DFT results

cubic GaV₄S₈ (space group F4̄3m, no. 216); r²SCAN; modulus of elasticity in shear 50.6 GPa; modulus of elasticity 126 GPa; Poisson's ratio (μ) 0.24; density ρ 3.85 g/cc; B 81.3 GPa; universal anisotropy factor A_U 0.12; vs lab value: bulk modulus = 116.3 GPa (single crystal, 295 K, single-crystal synchrotron X-ray diffraction in a diamond anvil cell)
monoclinic Sr₄CuRh₂O₉ (space group C2, no. 5); r²SCAN+U; per-atom electron population of the occupied Cu(3d) states 9.3; E_F-referenced center of mass of the occupied Cu 3d partial DOS -4.19 eV; per-atom electron population of the occupied Rh(4d) states 7.0; E_F-referenced center of mass of the occupied Rh 4d partial DOS -3.67 eV; per-atom electron population of the occupied O(2p) states 5.1; E_F-referenced center of mass of the occupied O 2p partial DOS -3.26 eV